Calculated properties

## InGa3Al2Sb6 in P3m1
TPSS results
atomic volume: 30.6 Å³/atom

## AuAg2Bi2 in Cmce, -2.4% biaxial strain in the (100) plane
r2SCAN results
longest center-to-vertex distance in the Ag coordination polyhedron: 3.055 Å
εzz (z normal to the (100) plane): 2.427 %

## ScTaBi2Cl2 in P2/m
PBE results
theoretical energy gap: 0.00 eV

## NiSi2 in Fm-3m
PBE results
atomic volume: 13.5 Å³/atom
observed: volume 13.17 Å³/atom (diffraction)

## Ge2SiN4 in P21/m, +1.5% biaxial strain in the (001) plane
PBE results
electron band mass: 0.31 m_0

## Ge5Si7 in P3m1, -1.5% equibiaxial strain in (10-10)
vdW-DF-cx results
theoretical energy gap: 0.00 eV

## Re2ZnAl in P4/mmm
PBE results
DOS near EF (about ±0.2 eV): 0.927 states/eV per atom
mean Fermi speed: 5.333 10⁵ m/s

## Mo4SSe6Te in Pm, ε_[010] = +3%, uniaxial
HSE06@PBE results
theoretical lowest direct band-gap energy E_dir: 1.488 eV

## CuInF2Cl2 in P4mm
PBE+D3(BJ) results
remark: doubtful
c-axis lattice parameter: 7.757 Å

## VNi3Si8 in Cmmm
PBEsol results
DOS near EF (about ±0.4 eV): 0.437 states/eV per atom

## Al4S3Se3 in P2/m
vdW-DF results
theoretical energy gap: 0.85 eV

## InNaO in P4/mmm, +1% biaxial strain in the (001) plane
PBEsol results
εzz (z normal to the (001) plane): -0.192 %

## HfZr3O8 in I-42m, -0.75% biaxial strain in the (110) plane
r2SCAN results
remark: doubtful
hole conductivity effective mass (directional harmonic mean): 1.654 m_0

## ZnSiSe3, 2D sheet
r2SCAN results
formation energy: -0.33 eV/atom

## pyrite-type RuSe2
PBE results
shear modulus (VRH average): 93.80 GPa
E_Hill: 230.1 GPa
C11: 309.0 GPa
C12: 55.75 GPa
C44: 76.61 GPa

## In in P63/mmc, started as P63/mmc
PBEsol results
atomic volume: 25.6 Å³/atom
observed: In (I4/mmm): volume 25.49 Å³/atom (diffraction)

## Hf5Ge3 in P63/mcm, -1.5% (10-10) biaxial strain, out-of-plane dimension fixed
PET-OMat-S (machine-learned potential) results
ΔE vs. the undeformed cell: 8.007 meV per atom
average in-plane stress (σxx + σyy)/2 (tensile > 0): -4.596 GPa

## Zn2SiO4 phase II, -2% equibiaxial strain in (001)
PBEsol results
ΔE vs. the undeformed cell: 2.869 meV per atom
average in-plane stress (σxx + σyy)/2 (tensile > 0): -1.952 GPa

## Ti4AlC2As in P-6m2, ε_[1-100] = +3%, uniaxial
r2SCAN results
cell parameter a: 3.187 Å
c-axis lattice parameter: 12.82 Å
ρ: 4.774 g/cm3
mean nearest-neighbor separation: 2.286 Å
shortest Ti nearest-neighbour distance: 2.127 Å
longest center-to-vertex distance in the Ti coordination polyhedron: 2.189 Å

## SrZrO3 in Imma
PBEsol results
energy difference ΔE with respect to the Pnma phase: 5.17 meV per atom

## cubic SrTiO3
PBE results
theoretical lowest direct band-gap energy E_dir: 2.235 eV
observed: smallest direct gap 3.74 eV (photoelectrolysis quantum efficiency)

## HfZrSnS6 in P3m1, +1% equibiaxial strain in (0001)
HSE06@PBE results
theoretical lowest direct band-gap energy E_dir: 2.616 eV

## NbAs in I41md, +1.2% equibiaxial strain in (001)
CHGNet 0.3.0 (machine-learned potential) results
ΔE vs. the undeformed cell: 2.150 meV per atom
average in-plane stress (σxx + σyy)/2 (tensile > 0): 1.486 GPa

## NbW2ReSe8 in Pmm2, using the NbW2ReS8 cell parameters
rev-vdW-DF2 results
theoretical energy gap: 0.43 eV